[PET-OMAD-S (machine-learned potential)] BaYSe2F (P4/mmm), substitutional strontium impurity at the yttrium site, 1 in 8: substitutional energy = 1.46 eV
[GGA-PBEsol] ZnBi2O4 (C2/m): enthalpy of formation = -1.26 eV per atom
[GGA-PBEsol] CrMo2Co5 (Cmmm): net spin moment = 0.09 μB/atom
[r²SCAN] VMo2(0 0 1) surface (I4/mmm), 13.8 Å film: surface energy γ = 3.81 J/m2
[BEEF-vdW] MgIn8(0 0 1) surface (I4/mmm), 4.9 Å film: average DOS within approximately ±0.2 eV of the Fermi level = 0.857 states/eV per atom
[PET-OMat-S (machine-learned potential)] half-Heusler TaCoSn (F-43m), (110) surface, 10.4 Å film: surface energy γ = 2.04 J/m2
[LDA] Sr3Cd2P4 (C2/m): theoretical gap between the highest occupied and lowest unoccupied levels = 0.000 eV
[HSE] Sc3SiSe2 (C2/c), neutral hydrogen interstitial, 36-atom cell: average DOS within approximately ±0.4 eV of the Fermi level = 0.264 states/eV per atom
[mBEEF] strontium tungsten oxide(0 1 0) surface (Cmc21), 14.5 Å film: VBM depth below vacuum = 7.14 eV
[r2SCAN+D3(BJ)] CaCu2Al (R-3m): enthalpy of formation = -0.24 eV per atom
[HSE] Rb, (001) film, about 11 Å thick, with In for the outermost Rb: theoretical band gap = 0.00 eV
[GGA-PBEsol] Fe5Pt4Ni (Pmmm), (110) surface, 6.5 Å film: surface energy γ = 2.14 J/m2
[r²SCAN] ScNbRuRh (F-43m), (110) surface, 8.9 Å film: average DOS within approximately ±0.2 eV of the Fermi level = 0.585 states/eV per atom
[GGA-PBEsol] SrSn3 (R-3m), Y substituting for Sr (site 1 of 2), 1 in 8: a-axis lattice constant = 6.796 angstrom, length of lattice vector c = 33.02 angstrom, average nearest-neighbor distance at the 12-coordinate dopant site = 3.381 angstrom, per-atom volume change ΔV/V0 = -1.472 %
[MEAM (force field)] FeCoNi2(11-20) surface (P-3m1), 6.2 Å film: surface energy γ = 2.07 J/m2
[HSE] Zr2RhAu6(0 1 0) surface (C2/m), 3.8 Å film: average DOS within approximately ±0.2 eV of the Fermi level = 0.292 states/eV per atom
[HSEsol] cotunnite hafnium(IV) oxide (Pnma), substitutional molybdenum impurity at the hafnium site, 1 in 8: theoretical maximum gap around the Fermi energy = 2.666 eV, theoretical gap between the highest occupied and lowest unoccupied levels = 2.666 eV, net magnetic moment of the simulation cell (spin only) = 2 μ_B, largest on-site spin moment = 1.211 μ_B [observed: undoped HfO2 (amorphous): band gap 5.7 eV (electron energy loss spectroscopy)]
[rVV10] HfZrS2Se2 (Pm), sheet, 1 layer: directional harmonic mean hole mass ⟨1/mh*⟩⁻¹ = 0.214 m0
[r²SCAN] Ba3LaSn2O9 (P-3m1), substitutional aluminum impurity at the tin site, 1 in 4: average DOS within approximately ±0.4 eV of the Fermi level = 0.710 states/eV per atom
[r2SCAN+SOC] In2PSb (P1), neutral antimony vacancy (site 1 of 2), 36-atom cell, from the pure elements (remark: doubtful: it includes the strain energy of another functional's geometry): ΔEf = 2.64 eV
[HISS] Sc12GaAl3 (P4/mmm), neutral scandium vacancy (site 5 of 5), 32-atom cell: average DOS within approximately ±0.4 eV of the Fermi level = 0.979 states/eV per atom
[optPBE-vdW] TiCoSi4 (R-3m), substitutional nickel impurity at the silicon site (6-fold site), 1 in 16 (remark: doubtful: it includes the strain energy of another functional's geometry): substitutional energy = 0.43 eV
[GGA-PBEsol] NpRh2Ge2(1 0 0) surface (I4/mmm), 4.0 Å film: surface energy γ = 1.63 J/m2
[GGA-PBEsol] trimagnesium dinitride (Ia-3), substitutional sodium impurity at the magnesium site, 1 in 24: theoretical maximum gap around the Fermi energy = 1.451 eV, theoretical gap between the highest occupied and lowest unoccupied levels = 0.000 eV [observed: undoped Mg3N2 (Ia-3): band gap 2.8 eV]